orthorhombic NdCoC2 [#38] | DFT-r2SCAN | ρ_ph(300 K) along the best-conducting direction (r2SCAN): 59.70 μΩ cm | maximum-to-minimum directional resistivity ratio from the r²SCAN functional: 1.19 | Ziman resistivity ρ_e-ph at T = 77 K (r²SCAN): 6.21 μΩ cm | phonon-limited TCR at 300 K: 0.435 % per K | r2SCAN Drude scattering time τ at 300 K: 18.0 fs | ħω_p (r²SCAN): 2.06 eV
Mn5Si3-type Y5Si3 | DFT-r2SCAN | lowest principal value of ρ_e-ph at 300 K from r2SCAN with any correction for spin-orbit interaction: 128.56 μΩ cm
monoclinic Ba3MgTe2S3 [#4] | DFT-HSE06 | computed E_g (direct): 1.69 eV
rhombohedral MnSb2S4 [#166] | DFT-HSE06 | computed E_g (direct): 1.29 eV
Y2NBr2 [P-3m1] | r2SCAN, from the optical spectrum | free-carrier plasma frequency ω_p: 3.10 eV
RhSn [P213] | the Boltzmann equation for a metal (on r2SCAN's electron-phonon coupling, with PBEsol's spin-orbit correction) | r2SCAN electron mean free path at 300 K, including any spin-orbit correction: 11.3 nm | ρ_ph(300 K) from r2SCAN with any SOC correction: 51.23 μΩ cm | r2SCAN square-wire resistivity ρ (w = 8 nm, T = 300 K, any SOC correction included): 112.6 μΩ cm | Drude transport lifetime τ_tr at T = 300 K: 29.1 fs | r2SCAN electrical resistivity anisotropy ratio (max/min, including any SOC correction): 1.00 | lowest principal value of ρ_e-ph at 300 K from r2SCAN with any correction for spin-orbit interaction: 51.23 μΩ cm
monoclinic Os8Ga4Sn3Ge6 [#15] | DFT-r2SCAN | K_0: 193 GPa
cubic Ta3MnFe8Al4 [#221], (110) surface plane | DFT-r2SCAN (remark: may be polar) | surface energy: 2.61 J/m2
monoclinic SrLaGaSnO6 [#4], wavelength: 248, thickness: 2000, diameter: 50, bias: 3, gap: HSE06, bands: semilocal, shift: 0.28 | HSE06, with r2SCAN's spin-orbit correction and a shift set by hand (remark: with an input set by hand) | computed band gap energy E_g of the photodiode material: 4.67 eV
Hg2SnSe4 [P212121] | r2SCAN+rVV10 | volume: 28.5 Å³/atom; vs measured: Hg2SnSe4 (I-4): volume 27.55 Å³/atom (diffraction)
triclinic AgCuF4 [#2] | r2SCAN+U | K_0: 58 GPa
trigonal CsCoGe2O6 [#162], temperature: 300, mass of: Ge, mass: 55.0 | Boltzmann equation in r2SCAN+U, with Ge's mass set to 55 | directionally averaged κ_L at 300 K from the r2SCAN+U phonon BTE with one element's mass altered: 16.38 W m⁻¹ K⁻¹ | mean lattice thermal conductivity κ_l at 300 K with all elements monoisotopic and one assigned a different mass (Boltzmann transport, r2SCAN with a Hubbard U): 17.09 W m⁻¹ K⁻¹ | mean relative phonon linewidth at 300 K (BTE, r2SCAN+U, one element's mass changed): 0.96 % | off-diagonal fraction of the phonon thermal conductivity at 300 K in an r2SCAN+U BTE calculation with the mass of one atomic species changed: 1.65 % | ratio of four-phonon to total scattering for heat-transporting modes at T = 300 K in an r2SCAN+U BTE calculation with the mass of one atomic species altered: 7.1 % | κ-weighted median phonon MFP at 300 K with mass substitution on one element (Boltzmann transport, r2SCAN with Hubbard U): 31.3 nm
tetragonal Ag4Mn3O8 [#92] | r2SCAN+U | volume: 11.9 Å³/atom
rhombohedral MgV2B6 [#166], spin-orbit: if heavy | DFT-r2SCAN | lowest principal value of ρ_e-ph at 300 K from r2SCAN with any correction for spin-orbit interaction: 13.82 μΩ cm | r2SCAN electrical resistivity anisotropy ratio (max/min, including any SOC correction): 1.09 | phonon-limited electrical resistivity at 77 K from the Ziman formula: 0.52 μΩ cm | phonon-limited TCR at 300 K (r2SCAN, including any SOC correction): 0.518 % per K | r2SCAN Drude scattering time τ of electrons at 300 K, including any SOC correction: 46.0 fs | ω_p (r2SCAN + SOC correction, if any): 2.70 eV
GeSi2 [R-3m] | DFT-r2SCAN | K_0: 89 GPa
tetragonal RbBa2GeO4F [#140], (101) surface plane | DFT-r2SCAN (remark: may be polar) | surface energy: 0.76 J/m2
rhombohedral ZrIBr [#160] | DFT-r2SCAN | volume: 29.3 Å³/atom
NiAs-type IrSb, (10-10) surface plane | DFT-r2SCAN | surface energy: 0.97 J/m2
tetragonal Cd2SiTe4 [#82] | r2SCAN, static, by perturbation theory | powder-averaged static SHG coefficient: 73.78 pm/V | static SHG d_max (parallel polarizations): 100.81 pm/V
rhombohedral NaMgN [#160], (11-20) surface plane | r2SCAN+rVV10 | electron work function: 3.33 eV
Cs2PdP2 [Cmcm] | TASK | computed E_g^dir − E_g (TASK): 0.04 eV
trigonal Rh11VO18 [#143] | r2SCAN+U (remark: the magnetic order is undecided) | magnetization M: 0.07 μB/atom
orthorhombic NaLiBaMgP2 [#26] | DFT-r2SCAN | magnetization M: 0.00 μB/atom
orthorhombic Pd2Cu11Zn7 [#47], (301) surface plane | DFT-r2SCAN | electron work function: 4.56 eV